Formula; Space group; Case; Theory; Remark; Cell volume per atom [Å³/atom]; experimental value
YGaAl₂N₄; P-42m, No. 111; -; DFT-LDA; -; 12.1; -
MnZn₃SeTe₃; Amm2, No. 38; pressure: 4 GPa; GGA-PBEsol; -; 25.2; -
L11 CuNi; -; -; PET-OMat-S (machine-learned potential); -; 11.2; -
K₂YAuCl₆; Fm-3m, No. 225; -; PW91; -; 30.6; -
W₂CrMoO₁₂; Imm2, No. 44; -; GGA-PBE; doubtful: it relaxed to a cell whose proportions differ from the given one's by over 8%; 14.7; -
rutile tin dioxide; -; -; r²SCAN; -; 12.1; volume = 11.92 Å³/atom (diffraction)
C54 titanium disilicide; -; -1.2% uniaxial deformation along [100]; PET-OMAD-S (machine-learned potential); -; 13.7; unstrained TiSi2 (Fddd): volume = 14.14 Å³/atom (diffraction)
Sr₄As₂O; I4/mmm, No. 139; -; GGA-PBEsol; -; 26.9; -
wurtzite CdS; P63mc; +1.2% uniaxial strain along [0001]; Stillinger-Weber (force field); -; 25.0; unstrained CdS (P63mc): volume = 25.12 Å³/atom (diffraction)
Pb₂NbZrO₆; Fm-3m, No. 225; +0.5% uniaxial deformation along [110]; PET-OMAD-S (machine-learned potential); -; 13.7; -
MgAg₅P; P4/mmm, No. 123; -; PET-OMat-S (machine-learned potential); -; 18.5; -
ScInBN₃; P-3m1, No. 164; -; GGA-PBE; -; 10.0; -
WMo2N3; P-6m2; -1% biaxial strain in the (11-20) plane; r²SCAN; -; 9.9; -
BaCaHf₂O₆; I4mm, No. 107; -; DFT-LDA; -; 13.7; -
BiSb₃Te₆; R3m, No. 160; +0.5% uniaxial deformation along [1-100]; PBE+D3(BJ); -; 32.1; -
Cu₂NiSn; Amm2, No. 38; -1.2% uniaxial deformation along [010]; SevenNet-0 (machine-learned potential); -; 13.8; unstrained Cu2NiSn (Fm-3m): volume = 13.26 Å³/atom (diffraction)
PtAu; P-6m2, No. 187; -; GGA-PBE; -; 16.8; -
MgCu2O3; P4mm; at 6 GPa; rev-vdW-DF2; -; 10.5; MgCu2O3 (Pmmn) at ambient pressure: volume = 9.94 Å³/atom (diffraction)
Bi₂Sb₂Se₃Te₃; Cm, No. 8; pressure: 4.5 GPa; vdW-DF-C09; -; 28.1; -
LaBiFe₂O₆; R3, No. 146; (0001)-plane biaxial strain: +0.8%; PET-OMat-S (machine-learned potential); -; 12.8; -
BaSrHf₂O₆; Amm2, No. 38; (001)-plane biaxial strain: -1%; SevenNet-0 (machine-learned potential); -; 14.3; -
normal spinel magnesium orthotitanate; Fd-3m, No. 227; -; PET-OMat-S (machine-learned potential); -; 10.8; -
K2NiF4-type Sr₂MoO₄; -; -2.4% uniaxial deformation along [100]; PET-OMat-S (machine-learned potential); -; 14.8; -
PbGeBr₆; P312, No. 149; -; rev-vdW-DF2; -; 34.5; -